Calculated properties

## RhCo in P3m1
PBE results
remark: not the ground state
ΔE$_{f}$: 0.07 eV per atom

## L12 YPt$_{3}$
PBEsol results
ΔE$_{f}$: -0.99 eV per atom
lab value: formation enthalpy = -347.6 kJ/mol (direct synthesis calorimetry)

## TmVSi2O7 in Cmme
PBE+U results
ΔE$_{f}$: -3.23 eV per atom

## Mg6Zn2AlN in P4/mmm
PBE+D3 results
remark: doubtful: it includes the strain energy of another functional's geometry
ΔE$_{f}$: 0.19 eV per atom

## SnZrS2Se2 in P-3m1
PET-OMat-S+D3(BJ) (machine-learned potential) results
ΔE$_{f}$: -0.94 eV per atom

## InScNAs in P3m1
LDA results
ΔE$_{f}$: -0.74 eV per atom

## Pb4SnS3Te2 in I4mm
LDA results
remark: doubtful: it includes the strain energy of another functional's geometry
ΔE$_{f}$: -0.45 eV per atom

## α-quartz SiO$_{2}$
PBEsol results
remark: doubtful: it includes the strain energy of another functional's geometry
ΔE$_{f}$: -2.77 eV per atom
lab value: formation enthalpy = -910.94 kJ/mol (alpha quartz)

## Fe$_{4}$CoPt$_{2}$Ni in R3m
MACE-MPA-0 (machine-learned potential) results
ΔE$_{f}$: -0.03 eV per atom

## KCuMoN$_{2}$ in P-4m2
PBE results
ΔE$_{f}$: 0.09 eV per atom

## Lu2ScIn9 in P-3m1
MS2 results
remark: doubtful: it includes the strain energy of another functional's geometry
ΔE$_{f}$: -0.39 eV per atom

## NaLaSn2O6 in Amm2
r2SCAN results
remark: doubtful: it includes the strain energy of another functional's geometry
ΔE$_{f}$: -2.36 eV per atom

## AlFe2Si in Fm-3m
SevenNet-0 (machine-learned potential) results
ΔE$_{f}$: -0.52 eV per atom

## ThCo$_{2}$Ge$_{2}$ in P4/nmm
r2SCAN results
ΔE$_{f}$: -0.53 eV per atom

## GaAl$_{7}$ in P4/mmm
PBEsol results
ΔE$_{f}$: 0.00 eV per atom

## NbRuC in P-62m
vdW-DF results
remark: doubtful: it includes the strain energy of another functional's geometry
ΔE$_{f}$: 0.04 eV per atom

## SnSiO4 in P63mc
PBE results
remark: doubtful: it includes the strain energy of another functional's geometry
ΔE$_{f}$: -1.93 eV per atom

## TaMoS4 in Pm
optB88-vdW results
ΔE$_{f}$: -1.19 eV per atom

## HfNbSi$_{2}$ in Pmmm
PBE results
remark: doubtful: it includes the strain energy of another functional's geometry
ΔE$_{f}$: -0.39 eV per atom

## MnP-type PtGe in Pnma
LAK results
remark: doubtful: it includes the strain energy of another functional's geometry
ΔE$_{f}$: -0.41 eV per atom
lab value: formation enthalpy = -91 kJ/mol, or -0.47 eV per atom (by direct synthesis calorimetry)

## ZrVTi2Si4 in Pmmm
PBE results
ΔE$_{f}$: -0.45 eV per atom

## PbSn$_{4}$S$_{5}$ in I4/mmm
optB86b-vdW results
ΔE$_{f}$: -0.61 eV per atom

## Zn$_{4}$S$_{3}$Te in P3m1
PBEsol+D3 results
ΔE$_{f}$: -0.71 eV per atom

## Ta$_{2}$Mo$_{2}$GeSi$_{7}$ in P4mm
rev-vdW-DF2 results
ΔE$_{f}$: -0.32 eV per atom